Simulation summary

We ran Boltzmann equation in PET-MAD, on a structure that the potential relaxed and DFT didn't on cubic Cs<sub>4</sub>SiTe<sub>4</sub> (P-43n) (temperature: 300) and found that its ratio of coherences' conductivity κ<sub>C</sub> to total lattice thermal conductivity at room temperature (Boltzmann equation, machine-learned force field) is 33.65 %, its four-phonon scattering rate normalized to the total rate for heat-carrying phonons at room temperature (BTE with MLP force constants) is 6.0 %, its MLIP-BTE mean free path Λ<sub>50</sub> at 50% thermal conductivity accumulation at room temperature is 26.0 nm, its κ<sub>ph</sub>(300 K) along a from Boltzmann transport with a machine-learned force field is 0.46 W m⁻¹ K⁻¹, its κ<sub>ph</sub>,b (300 K, MLIP + BTE) is 0.46 W m⁻¹ K⁻¹ and its MLIP-based BTE lattice thermal conductivity along c at room temperature is 0.46 W m⁻¹ K⁻¹.
We ran PBEsol on Zr3NbPd2N (Fd-3m) and found that its shear modulus G is 60 GPa and its elastic modulus is 164 GPa.
When tetragonal Sr<sub>16</sub>Al<sub>8</sub>Ta<sub>3</sub>Nb<sub>5</sub>O<sub>48</sub> (P4/mmm) is calculated with HSE06, the formation energy per atom is -3.1 eV atom⁻¹.
We ran Eliashberg theory (on r²SCAN's linear response, with PBEsol's spin-orbit correction) on trigonal Sc<sub>2</sub>Hf<sub>3</sub>N<sub>4</sub> (P-3m1) and found that its γ (r2SCAN, with SOC correction if any) is 9.49 mJ/(mol K²), its anisotropic Eliashberg T<sub>c</sub> (r2SCAN, with any spin-orbit correction) is 0.9 K, its λ is 0.44, its isotropic Eliashberg T<sub>c</sub> is 0.8 K, its London magnetic penetration depth of the defect-free crystal (r2SCAN plus any SOC correction) is 78 nm and its clean-limit coherence length (r2SCAN, with any SOC correction) is 474 nm.
We ran HSE06 on rhombohedral MgGaAsS (R3m) and found that its calculated E<sub>g</sub> (direct) is 1.96 eV and its calculated E<sub>g</sub>^SOC is 1.85 eV.
We ran r2SCAN on orthorhombic CdTe<sub>2</sub> (Pnnm) and found that its average volume per atom is 32 Å^3/atom.
We ran r²SCAN+rVV10 on orthorhombic ordered Hg<sub>0.75</sub>Zn<sub>0.25</sub>S (Pmn2<sub>1</sub>) and found that its average volume per atom is 24 Å^3/atom.
When β-gallium nitride (temperature: 300, bands: hse06, carriers: holes, doping: 19) is calculated with strained cells' levels (r²SCAN, without spin-orbit coupling), the DP constant for holes is 1.8 eV.
We ran r2SCAN on hexagonal LaRh<sub>3</sub>B<sub>2</sub> (P6/mmm) and found that its bulk modulus B is 210 GPa.
We ran Meep, on r²SCAN on Sc2HfPt3 (Cmcm) and found that its dense L/S contrast of the mask is 93.3 % and its mask-induced best-focus difference between two pitches is 8.7 nm.
We ran r2SCAN on rhombohedral NiF3 (R-3c) and found that its width of the transparency window above the lowest plasmon is 0.00 eV, its width of the photon-energy range with indefinite permittivity is 0.00 eV, its C*<sub>ab</sub> is 18, its L* is 38, its a* (+ red, − green) is 13 and its b* is -13.
When tetragonal K<sub>2</sub>Hg<sub>2</sub>Cd<sub>4</sub>Te<sub>7</sub> (P4<sub>2</sub>nm) is calculated with HSE06, the calculated E<sub>g</sub> (direct) is 1.75 eV, the calculated E<sub>g</sub>^SOC is 1.53 eV, the calculated density is 5.53 g/cc and the formation energy with respect to competing phases is 19 meV per atom.
We ran PBEsol on a B2 CuBe(110) slab and found that its surface energy is 2.0 J/m^2.
We ran r2SCAN on Ni2SmP2 (#139) and found that its r2SCAN electron-phonon resistivity at room temperature in the lowest-resistivity direction is 12.80 μΩ-cm.
When MgAuGa (P4/nmm) is calculated with r²SCAN, from the optical spectrum, the plasma frequency of the Drude term is 7.20 eV.
When CoO2 (Pnnm) is calculated with r²SCAN, at 300 K with vibrations, the phonon-corrected volume V at room temperature from the r2SCAN meta-GGA is 8.55 Å^3/atom. In experiments on CoO2 (Cm), the volume is 10.12 Å³/atom (diffraction).
We ran r2SCAN on YScPo2 (P-3m1) and found that its magnetic moment is 0.0 μ_B/atom.
We ran r2SCAN on La4NdRu4As2P2O6 (I4mm) and found that its calculated density is 6.96 g/cc, its formation energy with respect to competing phases is 53 meV per atom and its density of states at the Fermi level is 0.26 per eV per atom.
We ran HSE06 with independent particles on orthorhombic Y<sub>2</sub>Cr<sub>3</sub>O<sub>12</sub> (yttrium chromate(VI)) (C222) (wavelength: 193) and found that its absorption coefficient α at λ = 193 nm from the HSE06 band structure is 50.68 per μm, its ion-clamped IPA dielectric constant computed on HSE06 bands is 3.74 and its Abbe value based on the HSE06 electronic structure is 17.2.
When Sr2N (R-3m) is calculated with phonons alone in PBEsol, at 300 K, the electron MFP at room temperature is 38.9 nm.
When the (10-11) surface of V4N5 (P63/mmc) is calculated with PBEsol, the work function φ is 4.9 eV.
We ran HSE06 on hexagonal InC<sub>3</sub>Te (P-6m2) and found that its calculated energy gap is 0.1 eV.
We ran r²SCAN+rVV10 on trigonal SnGe<sub>2</sub>Se<sub>3</sub> (P3m1) and found that its bulk modulus B is 38 GPa.
When tetragonal YTaRu<sub>4</sub>Sn<sub>2</sub> (I4<sub>1</sub>/amd) is calculated with HSE06, the calculated E<sub>g</sub> (direct) is 0.52 eV.
When hexagonal SrIn<sub>2</sub>P<sub>2</sub> (P6<sub>3</sub>/mmc) is calculated with HSE06, the calculated energy gap is 1.0 eV.
When rhombohedral PtAu<sub>4</sub> (R-3m) is calculated with r2SCAN, the magnetic moment is 0.0 μ_B/atom.
When C10H17 (P-1) is calculated with the Bethe-Salpeter equation (on r²SCAN's bands), the BSE-calculated electron–hole binding energy of the lowest-lying spin-singlet exciton is 1.102 eV, the exciton singlet–triplet splitting is 2077.7 meV and the energy spacing from the lowest singlet exciton (S<sub>1</sub>) to the first nondark one is 93 meV.
We ran HSE06 on monoclinic PrBO<sub>3</sub> (praseodymium borate) (C2/c) and found that its formation energy per atom is -3.2 eV atom⁻¹.
When ScBr3 (R-3c) is calculated with r²SCAN with the gap of HSE06, with independent particles, the n<sub>max</sub> at 450 nm is 2.31.
We ran HSE06 on In2W3O12 (Pbcn) and found that its calculated energy gap is 6.1 eV.
When tetragonal Mg<sub>2</sub>ZnVO<sub>4</sub> (P4/mmm) (temperature: 300) is calculated with Boltzmann equation in PET-OMat, on a structure that the potential relaxed and DFT didn't, the ratio of coherences' conductivity κ<sub>C</sub> to total lattice thermal conductivity at room temperature (Boltzmann equation, machine-learned force field) is 4.88 %, the four-phonon scattering rate normalized to the total rate for heat-carrying phonons at room temperature (BTE with MLP force constants) is 9.7 %, the MLIP-BTE mean free path Λ<sub>50</sub> at 50% thermal conductivity accumulation at room temperature is 50.1 nm, the κ<sub>ph</sub>(300 K) along a from Boltzmann transport with a machine-learned force field is 12.03 W m⁻¹ K⁻¹, the κ<sub>ph</sub>,b (300 K, MLIP + BTE) is 12.03 W m⁻¹ K⁻¹ and the MLIP-based BTE lattice thermal conductivity along c at room temperature is 11.77 W m⁻¹ K⁻¹.
When Li2Cu2ScTe4 (P-3m1) is calculated with optB86b-vdW, the average volume per atom is 23 Å^3/atom.